DFT results

compound  space group  system  functional  remark  result  measured
CsBeBr3  C2/m  Se substituting for Br (5-fold site), 1 in 24  PET-OMat-S (machine-learned potential)  -  energy of substitution 2.3 eV  -
delafossite ScCuO2  R-3m  (11-20) surface, 6.4 Å film  hybrid DFT (HSE06)  -  calculated smallest direct gap 3.649 eV  bulk ScCuO2 (3-layer polytype, R-3m): optical gap = 3.88 eV (powder, UV-vis absorption spectra)
orthorhombic GaAl$_7$Sb$_7$As  Pmm2, no. 25  -  hybrid DFT (HSE06)  -  crystal density 4.318 g cm⁻³; mean nearest-neighbour distance 2.619 angstrom; unit-cell parameter a 4.322 angstrom; lattice constant b 8.641 angstrom; c lattice constant 12.21 angstrom; average bond length from As to its 4 closest atoms 2.532 angstrom  -
ScHfIr2  I4/mmm  (100) surface, 6.6 Å film  DFT (r2SCAN)  -  surface energy σ 2.0 J m⁻²  -
orthorhombic TiVO$_4$  Pmc2$_1$, no. 26  bismuth dopant on a vanadium site (Bi$_{V}$), 1 in every 4 substituted  DFT (r2SCAN)  doubtful  calculated largest eigenvalue gap in the neighborhood of the Fermi level 1.560 eV  -
cubic Ti$_6$Ir$_7$Al$_{16}$  Fm$\bar{3}$m, no. 225  neutral titanium-site vacancy (VTi), 29-atom host supercell  hybrid DFT (HSE06)  -  mean density of states in a window of roughly ±0.4 eV centred on E$_F$ 0.367 states/eV per atom  -
monoclinic CuIn$_3$  P2$_1$/m, no. 11  (110) facet, 7.1 Å thick film  DFT (LDA)  -  calculated electronic band gap 0.0 eV  -
trigonal In$_5$Ga$_3$Te$_2$Se$_6$  P3m1, no. 156  neutral gallium-on-indium antisite (GaIn) (site 5 of 5), 48 atoms per supercell, pure elements as reference  HSE06+D3(BJ)  doubtful: it includes the strain energy of another functional's geometry  defect formation energy 0.0 eV  -
monoclinic Hf$_4$ZrS$_4$Se$_6$  Cm, no. 8  -  r2SCAN+rVV10+SOC  -  calculated smallest direct gap 0.868 eV  -
cubic MnGa$_{12}$  Im$\bar{3}$, no. 204  -  DFT (r2SCAN)  -  formation energy from the elements 0.0 eV per atom  -
monoclinic SnPtS$_2$Se$_2$  C2/m, no. 12  two-dimensional crystal, 2-layer  rSCAN  -  valence band maximum below the vacuum level 6.0 eV  -
orthorhombic Ga$_5$AlSb$_6$  Pmm2, no. 25  indium dopant on a gallium site (InGa) (site 2 of 3), 1 in every 10 substituted  hybrid DFT (HSE06)  -  calculated largest eigenvalue gap in the neighborhood of the Fermi level 0.859 eV; calculated energy of the lowest unoccupied state relative to the highest occupied state 0.859 eV  -
Zr4NiGa  I422  (100) surface, 13.3 Å film  optB88-vdW  -  work function 2.8 eV  -
orthorhombic Nb$_2$PdPtGe$_2$  Pmc2$_1$, no. 26  -  MS-B86bl  -  volume per atom 16 Å³/atom  -
triclinic Ba$_2$Ag$_2$Se$_3$  P$\bar{1}$, no. 2  neutral silver-on-selenium antisite (AgSe) (4-fold site), 28 atoms per supercell, pure elements as reference  PET-OMat-S (machine-learned potential)  -  defect formation energy 2.8 eV  -
tetragonal Sc$_3$Pt$_2$In  P4/mmm, no. 123  (110) facet, 9.3 Å thick film  DFT (r2SCAN)  -  surface energy σ 1.1 J m⁻²  -
tetragonal La$_2$PtAu$_3$Al$_4$  P$\bar{4}$m2, no. 115  neutral gold-on-lanthanum antisite (AuLa), 30-atom host supercell  DFT (r2SCAN)  -  mean outward relaxation of the nearest neighbours around the defect -0.005 angstrom; largest displacement of a host atom 0.140 angstrom  -
minium (lead(II,IV) oxide)  -  selenium dopant on an oxygen site (SeO) (site 2 of 2), 1 in every 16 substituted  DFT (LDA)  doubtful: it includes the strain energy of another functional's geometry  energy of substitution 2.5 eV  -
trigonal HgZn$_3$STe$_3$  P3m1, no. 156  (11$\bar{2}$0) facet, 4.2 Å thick film  DFT (r2SCAN)  -  surface energy σ 0.1 J m⁻²  -
AgAlS2  P3m1  Bi substituting for Al, 1 in 9  hybrid DFT (HSE06)  doubtful: it includes the strain energy of another functional's geometry  energy of substitution 3.0 eV  -
tetragonal WPt$_5$Cu$_4$  P4/mmm, no. 123  (101) facet, 10.9 Å thick film  DFT-PBEsol  -  mean density of states in a window of roughly ±0.2 eV centred on E$_F$ 0.804 states/eV per atom  -
orthorhombic TiNbNi  Ima2, no. 46  (010) facet, 9.1 Å thick film  optB88-vdW  doubtful: it includes the strain energy of another functional's geometry  surface energy σ 2.5 J m⁻²  -
TiV2Ir  F-43m  Nb substituting for V (next to 4 Ti and 4 V), 1 in 16  BEEF-vdW  -  mean density of states in a window of roughly ±0.4 eV centred on E$_F$ 0.853 states/eV per atom  -
MgPtIn4  I4/mcm  Co substituting for Pt, 1 in 4  hybrid DFT (HSE06)  -  mean density of states in a window of roughly ±0.4 eV centred on E$_F$ 0.394 states/eV per atom  -